Computed values

DFT-PBEsol gives a (100) slab of TiNiGe (titanium nickel germanide) (Pnma) (film 6.2 angstroms in thickness) a work function Φ of 2.96 eV. DFT-r2SCAN gives a (101) slab of Ni2TlS2 (nickel thallium sulfide) (thickness of about 7 Å, with substitution of the outermost S by Te) a work function Φ of 4.41 eV. DFT-PBEsol predicts that a (010) slab of CuInTe2 (copper indium telluride) (C2/m) (film 8.3 angstroms in thickness) has a work function Φ of 4.83 eV. DFT-PBE gives the MnTiAsSb(11-20) surface (P3m1) (film 5.6 angstroms in thickness) a work function Φ of 4.35 eV. DFT-PBEsol predicts that a 2D form of PdTa2Te2SSe3 (remark: doubtful) has a work function Φ of 4.96 eV. DFT-PBE predicts that the (010) surface of HfTa3 (Cmmm) (9.5 Å film) has a work function Φ of 4.42 eV. DFT-r2SCAN gives a (110) slab of LiSc2Pt intermetallic (Fm-3m) (film 6.9 angstroms in thickness) a work function Φ of 3.50 eV. DFT-PBE predicts that a (010) slab of FeNiB2 (iron nickel boride) (Amm2) (film 5.8 angstroms in thickness) has a work function Φ of 4.67 eV. PW91 gives a (100) slab of Ru2CuAl intermetallic (Pmn2_1) (film 8.6 angstroms in thickness) a work function Φ of 4.86 eV. optB88-vdW gives a (11-20) slab of NbSiC2 (thickness ≈ 8 Å) a work function Φ of 4.27 eV. DFT-r2SCAN gives the L10 CoPt(110) surface (P4/mmm) (film 5.7 angstroms in thickness) a work function Φ of 5.03 eV. DFT-PBE predicts that the (100) surface of LuCoMnSi2 (I-4m2) (5.8 Å film) has a work function Φ of 4.18 eV. DFT-PBE predicts that the (100) surface of Ti2SiGe3 (C2) (4.3 Å film) has a work function Φ of 4.43 eV. DFT-r2SCAN gives the γ-MoC(11-20) surface (P-6m2) (film 4.4 angstroms in thickness) a work function Φ of 4.24 eV. When MoC (phase not stated) is measured, the work function is 3.8 eV. DFT-PBE gives a 2D form of Sn4Se3STe4 a work function Φ of 5.21 eV. DFT-HSE06 gives a (10-11) slab of Ti2O (titanium oxide) (thickness ≈ 11 Å) (remark: doubtful: this k-mesh is coarse for a metal) a work function Φ of 3.43 eV. DFT-PBEsol gives a (001) slab of CoCu3 intermetallic (C2/c) (film 5.3 angstroms in thickness) a work function Φ of 4.78 eV. DFT-PBE gives a (11-20) slab of WTiC2 (tungsten titanium carbide) (film thickness ~8 Å, {110}-oriented with respect to the parent cubic axes, Hf in place of the outermost Ti) a work function Φ of 3.73 eV. DFT-PBE gives a (10-10) slab of TaN (tantalum nitride) (P6_3/mmc) (film 10.1 angstroms in thickness) a work function Φ of 4.40 eV. Experimentally, TaN (phase not stated) has a work function of 4.3 eV (film, approximate, gate metal). DFT (LDA) predicts that the B4N2PAs(11-20) surface (P3m1) (film 4.4 angstroms in thickness) has a work function Φ of 5.42 eV. DFT-PBEsol predicts that a (001) slab of ZrTi4N5 (zirconium titanium nitride) (I4/m) (film 8.6 angstroms in thickness) has a work function Φ of 2.69 eV. DFT-PBEsol predicts that a (10-10) slab of PdNi intermetallic (R-3m) (film 5.4 angstroms in thickness) has a work function Φ of 4.91 eV. DFT-PBE gives the TiWGe2Si2(110) surface (F222) (film 8.2 angstroms in thickness) a work function Φ of 4.24 eV. PBE+D3(BJ) gives a 2D form of TaS2 (tantalum sulfide) (R-3m) (thickness of 2 layers) a work function Φ of 5.09 eV. In experiments on TaS2 (P63/mmc), the work function is 5.6 eV.